Calculated properties

With r²SCAN, we obtain for orthorhombic BiIO2Sr (Cmcm, orthorhombic) a bulk modulus of 41 GPa.
Calculations on Ti4Ni2C3 (P-3m1) with r²SCAN yield a bulk modulus of 192 GPa.
Calculations on VF2 (Pnma) with r²SCAN yield a bulk modulus of 41 GPa.
Calculations on Sr2P2S6 (P21/c) with r²SCAN+rVV10 yield a bulk modulus of 36 GPa.
With r²SCAN, we obtain for orthorhombic AsSe3Si2Zr3 (Pmmn, orthorhombic) a bulk modulus of 87 GPa.
With r²SCAN, we obtain for Fe7AlB6 (Pmma) a bulk modulus of 227 GPa.
With r²SCAN, we obtain for orthorhombic AuGaZr3 (Pmc21, orthorhombic) a bulk modulus of 122 GPa.
With r²SCAN+D4, we obtain for triclinic lutetium tritelluride (P-1, triclinic) a bulk modulus of 24 GPa.
Calculations on monoclinic silicon(IV) oxide (C2/c, monoclinic) with r²SCAN yield a bulk modulus of 143 GPa. As measured, SiO2 (amorphous, fused silica) has a bulk modulus of 37 GPa (298 K, adiabatic).
With r²SCAN, we obtain for monoclinic B2LaLuO6 (P21/c, monoclinic) a bulk modulus of 166 GPa.
Calculations on orthorhombic Ge2SbY3 (Pmmn, orthorhombic) with r²SCAN yield a bulk modulus of 73 GPa.
Calculations on hexagonal N6Ta5 (P6322, hexagonal) with r²SCAN yield a bulk modulus of 310 GPa. In the lab, N6Ta5 (P63/mcm) shows a bulk modulus of 287 GPa (powder, synchrotron XRD in a diamond anvil cell to 41 GPa).